Computed values

Formula, Symmetry, System, Functional, Remark, Formation energy from the elements [eV/atom], experiment
Cu2CdSiSe4, "I-4, No. 82", -, PBE+D3(BJ), -, -0.31, -
Sc2GaN3, "P-3m1, No. 164", -, PET-OMat-S (machine-learned potential), -, -1.31, -
ZrTiSiGe, "Pmm2, No. 25", -, LDA, -, -0.62, -
HgInO2, P63/mmc, -, MACE-MPA-0 (machine-learned potential), -, -1.09, -
WSeTe, "R3m, No. 160", -, LDA, doubtful: it includes the strain energy of another functional's geometry, -0.29, -
ordered SnS1.5Se0.5, "Cm, No. 8", Cm order with 38% unlike pairs, r2SCAN+rVV10, -, -0.56, -
PbSnSSe, "R3m, No. 160", -, PET-OMAD-S (machine-learned potential), -, -0.29, -
Al3P2As, "Imm2, No. 44", -, MACE-MPA-0 (machine-learned potential), -, -0.58, -
TiRu3O8, "C2/m, No. 12", -, MACE-MPA-0 (machine-learned potential), -, -1.61, -
ordered ZrGe0.5Si1.5, "C2, No. 5", -, SevenNet-0 (machine-learned potential), -, -0.58, -
Ta5NbN6, "Cm, No. 8", -, GGA-PBEsol, doubtful: it includes the strain energy of another functional's geometry, -1.36, -
KLaCr2O6, "P4/mmm, No. 123", -, r²SCAN, doubtful: it includes the strain energy of another functional's geometry, -2.57, -
MgCu5O6, "Cm, No. 8", -, GGA-PBE, -, -0.78, -
ZrMoGeSi3, "Amm2, No. 38", -, vdW-DF, -, -0.11, -
AuAgIn2Sn6, C2, -, PET-OMat-S (machine-learned potential), -, -0.05, -
ordered Sn0.25Si0.75C, "P3m1, No. 156", -, LDA, -, 0.14, -
NbZn2, Fd-3m, -, r²SCAN, -, -0.23, -
W4S3Se4Te, "P3m1, No. 156", -, PET-OMat-S+D3(BJ) (machine-learned potential), -, -0.62, -
Mg3CdZn2Se6, "P3m1, No. 156", -, GGA-PBE, -, -0.95, -
ScTaC2, "P63/mmc, No. 194", -, GGA-PBE, -, -0.62, -
Hf3Nb3C4, "P3m1, No. 156", -, MACE-MPA-0 (machine-learned potential), -, -0.59, -
SrZnO2, "Pnma, No. 62", -, r2SCAN+D4, doubtful: it includes the strain energy of another functional's geometry, -2.39, -
ZrTaCu2, P4mm, -, LDA, doubtful: it includes the strain energy of another functional's geometry, 0.06, -
HfTe2, "P-3m1, No. 164", -, LDA, -, -0.83, -
PdNi2, "I4/mmm, No. 139", -, PET-OMat-S (machine-learned potential), -, 0.03, -
PtCuAl4, "Cmmm, No. 65", -, PET-MAD-S 1.6 (machine-learned potential), -, -0.39, -
Pb2ZrTaO6, "P4/mmm, No. 123", -, MACE-MPA-0 (machine-learned potential), -, -2.39, -
MnCoGe, "P63/mmc, No. 194", -, GGA-PBEsol, -, -0.21, -
GeSc2Se2Te2, "Imm2, No. 44", -, PET-MAD-S 1.6 (machine-learned potential), -, -1.13, -
MoReS2Se2, "P3m1, No. 156", -, GGA-PBEsol, doubtful: it includes the strain energy of another functional's geometry, -0.55, -
CrP, "P-6m2, No. 187", -, MACE-MPA-0 (machine-learned potential), -, -0.45, "CrP (Pnma): formation enthalpy = -124 kJ/mol, or -0.643 eV per atom (give or take 0.044, at 298 K, by chemical transport)"
GeF2, "Fm-3m, No. 225", -, rev-vdW-DF2, -, -2.03, GeF2 (P212121): formation enthalpy = -157.35 kcal/mol (298 K)